We ran PBEsol on perovskite-type Mn4C (+2.4% [001] uniaxial strain) (remark: doubtful) and found that its cell volume per atom is 10.5 A^3/atom.

We ran vdW-DF2 on TiMo3Se2Te6 (space group No. 156) and found that its cell volume per atom is 28.5 A^3/atom.

When GeBi2Se4 (space group I-4m2) is calculated with PBEsol, the cell volume per atom is 26.9 A^3/atom.

When Ba3CaLa2N4 (space group Pm) (at 4.5 GPa) is calculated with PBEsol, the cell volume per atom is 22.3 A^3/atom.

When Sr2Zn3Al5 (space group No. 115) (-1.5% isotropic strain within the (110) plane) is calculated with PBEsol, the cell volume per atom is 20.2 A^3/atom.

When SeBr3 (space group No. 8) (under 2 GPa) is calculated with HSE06+D3, the cell volume per atom is 28.6 A^3/atom.

We ran PET-OMat-S (machine-learned potential) on LuFeSi (space group No. 63) and found that its cell volume per atom is 16.2 A^3/atom.

When AlB2-type manganese diboride (space group No. 191) is calculated with CHGNet 0.3.0 (machine-learned potential) (remark: not the ground state), the cell volume per atom is 7.5 A^3/atom. Experimentally, it has a volume of 7.93 Å³/atom (diffraction).

When Pb4Cu4TeSSe4 (space group No. 2) (-2.4% isotropic strain within the (100) plane) is calculated with PBEsol, the cell volume per atom is 22.3 A^3/atom.

We ran PBEsol on manganese aluminum boride MAB phase (+1.2% isotropic strain within the (100) plane) and found that its cell volume per atom is 9.0 A^3/atom. In experiments on unstrained Mn2AlB2 (Cmmm), the volume is 9.35 Å³/atom (diffraction).

When Ag4In2SnSb (space group No. 6) is calculated with PBEsol, the cell volume per atom is 21.2 A^3/atom.

We ran PBEsol on Mg2Pb5S5Se2 (space group No. 8) and found that its cell volume per atom is 24.1 A^3/atom.

We ran PBEsol on aluminum antimonide (AlSb) (space group No. 63) and found that its cell volume per atom is 23.0 A^3/atom. As measured, AlSb (F-43m) has a volume of 28.86 Å³/atom (diffraction).

When ScCuZnAl (space group No. 216) is calculated with r2SCAN, the cell volume per atom is 15.2 A^3/atom.

We ran PBEsol on chalcopyrite copper gallium sulfide (-1% [110] uniaxial strain) and found that its cell volume per atom is 18.5 A^3/atom. Measurements on unstrained CuGaS2 (I-42d) find a volume of 18.72 Å³/atom (diffraction).

We ran PBEsol on MgHgZn2Te4 (space group No. 38) (-1% isotropic strain within the (010) plane) and found that its cell volume per atom is 30.4 A^3/atom.

When dicalcium cuprate (Ca2CuO3) (space group No. 71) is calculated with PET-OMat-S (machine-learned potential), the cell volume per atom is 12.8 A^3/atom. Measurements on it find a volume of 12.56 Å³/atom (diffraction).

When TaNb2W5 (space group No. 63) is calculated with PBEsol, the cell volume per atom is 16.3 A^3/atom.

We ran LDA on BaNi2Ge (space group P63/mmc) and found that its cell volume per atom is 19.3 A^3/atom.

When MnRhCoAl (space group F-43m) is calculated with PBEsol, the cell volume per atom is 12.3 A^3/atom.

We ran MACE-MPA-0+D3(BJ) (machine-learned potential) on La3NOS2 (space group No. 12) and found that its cell volume per atom is 22.4 A^3/atom.

We ran SevenNet-l3i5 (machine-learned potential) on Mg2ZnAl (space group No. 194) and found that its cell volume per atom is 19.2 A^3/atom.

When TiAuAl (space group P63/mmc) (+1.5% biaxial strain in the (10-10) plane) is calculated with PET-OMat-S (machine-learned potential), the cell volume per atom is 16.8 A^3/atom.

When nitrous oxide (N2O) (space group No. 62) (under 2 GPa) is calculated with PET-OMAD-S+D3(BJ) (machine-learned potential), the cell volume per atom is 12.5 A^3/atom.